kalininite (ZnCr2S4): theory against experiment

Lattice constant a
- calculated, PBEsol: 9.879 Å
- calculated, HSE06: 10.02 Å
- calculated, LDA: 9.73 Å
- calculated, PBE+U: 10.11 Å
- calculated, PBE0: 10.01 Å
- calculated, r²SCAN-L: 9.997 Å
- calculated, r²SCANh: 10 Å
- calculated, r2SCAN: 10 Å
- calculated, LAK: 10.13 Å
- calculated, rVV10: 10.06 Å
- calculated, RPBE: 10.13 Å
- calculated, revTPSS: 9.971 Å
- calculated, PBE: 10.03 Å
- calculated, optB86b-vdW: 9.946 Å
- measured: 9.94 Å (H1_1 (spinel type), diffraction)
- measured: 9.974 Å (diffraction)
- measured: 9.983 Å (cubic spinel, powder, 300 K, X-ray diffraction)
- measured: 9.988 Å (spinel)

Density
- calculated, r²SCAN+rVV10: 3.99 g/cm³
- calculated, PBEsol: 4.099 g/cm³
- calculated, r2SCAN: 3.95 g/cm³
- calculated, PBE: 3.913 g/cm³
- measured: 4.045 g/cm³ (kalininite, spinel, natural mineral with minor Cu, V and Sb, calculated from X-ray cell)
- measured: 4.04 g/cm³ (kalininite)

Curie-Weiss temperature
- calculated, r2SCAN: 98 K
- measured: 7.9 K (from the magnetic susceptibility)